Computed values

Calculations on rhombohedral Li2TaNbO6 (space group R3) with PBE yield a theoretical bandgap energy of 3.51 eV. Calculations on a sheet of Mo2S3Se (space group P21/m) (3 layers) with HSE06 yield a theoretical bandgap energy of 1.55 eV. Experimentally, Mo2S3Se (alloy, P63/mmc) has an optical gap of 1.79 eV (1 layer, photoluminescence). Calculations on hexagonal KBi4O6I (space group P6/mmm) with B3LYP+D4 yield a theoretical bandgap energy of 3.52 eV. With revPBE, we obtain for the (110) surface of zinc-blende InP (space group F-43m) (12.6 Å film) a theoretical bandgap energy of 1.09 eV. Experiment gives bulk InP (sphalerite, F-43m) a band gap of 1.35 eV (at Γ). With HSE06@PBE, we obtain for 2H-AlP(10-10) (t_film = 10.0 Å) a theoretical bandgap energy of 2.57 eV. Measurements on bulk AlP (F-43m) find a band gap of 2.45 eV (300 K, indirect absorption edge). Calculations on theta-Al2O3(100) (t_film = 17.4 Å) with HSE06@PBE yield a theoretical bandgap energy of 6.05 eV. In experiments on bulk Al2O3 (θ, C2/m), the band gap is 7.4 eV. Calculations on the (100) surface of NiB (space group Cmcm) (5.8 Å film) with PBE yield a theoretical bandgap energy of 0.00 eV. Experimentally, bulk NiB (Cmcm) has a band gap of 0 eV (metallic, no gap). With WC, we obtain for rhombohedral InCu3O2(0001) (space group R-3m) (t_film = 6.5 Å) a theoretical bandgap energy of 1.11 eV.